* monoclinic SrSeCl [No. 12]: vdW-DF-cx ΔE_f -1.94 eV/atom
* orthorhombic ZrGeSi [No. 63]: r2SCAN ΔE_f -0.65 eV/atom
* tetragonal CaPd5 [No. 123], H_i: r2SCAN H binding energy (one added atom) 0.54 eV, V(host + one H atom) − V(host) 2.2 Å³, H-induced change in net cell magnetic moment (one atom added) 0.05 μB
* ThAs [Pm-3m]: PBE crystallographic density D_x 10.48 g/cm^3, E_compound − E_competing phases 287 meV per atom, atomisation energy per atom 5.74 eV/atom, density of states at the Fermi level 0.89 per eV per atom
* Sc3RuPt2Sn3 [P-62m], (11-21) surface: RPBE C adsorption energy (RPBE) 2.50 eV
* tetragonal HfSiS [No. 129]: r2SCAN+rVV10 crystallographic density D_x 8.01 g/cm^3, E_compound − E_competing phases -104 meV per atom, atomisation energy per atom 6.16 eV/atom, density of states at the Fermi level 0.12 per eV per atom
* Ge: germanium with 2 N and 1 Si added, in charge state +2, structure 14f928: our DFT code (PBEsol) ΔE vs. initial structure -3.61 eV
* tetragonal Sc3MgRu2 [No. 123]: r2SCAN mean atomic volume 18.9 Å^3/atom
* Ac2Sn2O7 [Cmc21]: r2SCAN ΔE_f -2.73 eV/atom
* Pd on Pd(100), at 470 K and 0.02 ML/s: VASP (PBE) energy barrier for adatom migration on a terrace 0.737 eV, log₁₀ of the island number density in cm⁻² 12.04, proportion of seed left uncovered after 1 monolayers 19.2 %, atoms entering the seed layer via the exchange mechanism 0.0 %
* GaSb with 20% GaAs, doped with 10^19 cm⁻³ Zn, grown at 650 °C with anion share 0.3: VASP (PBEsol with hybrid band edges) log₁₀ of the hole density in cm⁻³ 19.00, base-10 logarithm of the compensating charge per cubic centimeter 15.04, chemical-potential supersaturation -0.443 eV
* LuMo2CN2 [P63/mmc]: r2SCAN ΔE_f -0.84 eV/atom
* SiMe3(N1CCCCC1), 200 °C: our DFT code (PBE-D3) transition-structure energy on the oxide substrate 0.20 eV, surface reaction energy on oxide -0.69 eV
* rhombohedral Ca2Pd3Ga [No. 166]: r2SCAN ΔE_f -0.81 eV/atom
* SrCaBe4As4 [P4/mmm]: r2SCAN+rVV10 ΔE_f -0.71 eV/atom
* monoclinic CaCu5Sb [No. 11]: r2SCAN ΔE_f -0.24 eV/atom
* rhombohedral Pb2BiTe4 [No. 166]: r2SCAN ΔE_f -0.31 eV/atom
* monoclinic Ca2MgS3 [No. 10]: r2SCAN mean atomic volume 23.1 Å^3/atom
* Si: the Si(001) surface with 1 Cl, 1 Ge and 3 Si added, structure 9f9862: r2SCAN ΔE vs. initial structure -2.20 eV
* tetragonal ZnP2H4 [No. 122]: HSE06 theoretical electronic band gap 4.34 eV
* tetradymite-type Bi2Te2Se [No. 166]: r2SCAN+D4 theoretical electronic band gap 0.62 eV [observed: band gap = 0.3 eV (kawazulite, rhombohedral tetradymite-type, single crystal, 295 K, infrared reflectance with Kramers-Kronig analysis)]
* NaGe2N3 [Cc], interstitial H: r2SCAN, against HSE06's band edges acceptor ionization energy 3.03 eV
* cubic perovskite SrHfS3: r2SCAN mean atomic volume 24.4 Å^3/atom
* tetragonal K2PdF4 [No. 139], H_i: r2SCAN+rVV10, against HSE06's band edges donor level of interstitial hydrogen below the conduction-band minimum 1.84 eV, acceptor ionization energy 3.22 eV, depth ΔE of the deepest defect level from the closer of E_c and E_v 1.84 eV